Calculated properties

With DFT (PBEsol), we obtain for rhombohedral Li2SbNbO6 [R-3] (uniaxial [11-20] strain of -2%) (remark: doubtful) an electron effective mass of 0.74 m_e.
With r2SCAN meta-GGA, we obtain for cubic potassium hexabromotellurate a density of 3.654 g/cm³, a mean distance to the nearest neighbour of 2.951 Å, a lattice constant a of 10.76 Å and a mean distance from the Te site to its 6 nearest neighbours of 2.707 Å. In experiments on it, a = 10.746 Å (diffraction).
With DFT (PBEsol), we obtain for hexagonal LaCu2 [P6/mmm] (at p = 2 GPa) (remark: without LO-TO splitting) a highest zone-center phonon of 217 cm-1.
Calculations on monoclinic Mg3ZnCd2S3Se3 [Cm] with r2SCAN meta-GGA yield a hole mass (harmonic mean over directions) of 0.470 m_e.
With MACE-MPA-0 (machine-learned potential), we obtain for rhombohedral V2CO [R-3m] ((0001) plane strained biaxially by +2%, remaining dimensions unchanged) an energy relative to the unstrained cell of 10.30 meV/atom and a mean in-plane stress, positive in tension of 7.346 GPa.
With DFT (PBEsol), we obtain for trigonal Zr5HfCN5 [P3m1] (uniaxial [1-100] strain of -1.5%) a calculated band gap of 0.00 eV.
With DFT (PBE), we obtain for Sn5S2Se3 [R-3m] (-2% uniaxial strain along [100]) a volume of 26.4 Å³/atom.
Calculations on trigonal InAl3B2N6 [P3m1] with DFT (PBEsol) yield an electron effective mass of 0.48 m_e.